When zinc-blende BP (#216) is calculated with PET-OMat-S (machine-learned potential), the mean lattice thermal conductivity at 300 K is 406.9 W/(m K) and the mean lattice thermal conductivity at 300 K with a single isotope of each element is 454.3 W/(m K). Experiment gives it a thermal conductivity of 350 W/(m K) (300 K).
We ran PBEsol on CrB-type ScSi and found that its volume is 17.6 Å³ per atom.
We ran HSE06 on PtCuAl (#44) and found that its volume is 13.6 Å³ per atom.
We ran AM05 on HfPt₂Cu (#139) (remark: doubtful: it includes the strain energy of another functional's geometry) and found that its formation energy is -0.85 eV per atom.
We ran r2SCAN on Ba₂LaSbO₆ (#12) and found that its volume is 16.2 Å³ per atom.
We ran mTASK on SrCoO₆Cl (#149) (remark: doubtful) and found that its hole mass (harmonic mean over directions) is 6.056 m_e.
When Ga₃NPBi (#1) is calculated with PBEsol, the lattice constant a is 3.643 Å, the lattice constant b is 5.563 Å, the lattice constant c is 6.660 Å, the density is 6.567 g/cm³, the mean distance to the nearest neighbour is 2.172 Å and the mean distance from Bi to its 4 nearest neighbours is 2.739 Å.
When Ba2CaS3 (Immm) is calculated with r2SCAN, the volume is 29.8 Å³ per atom.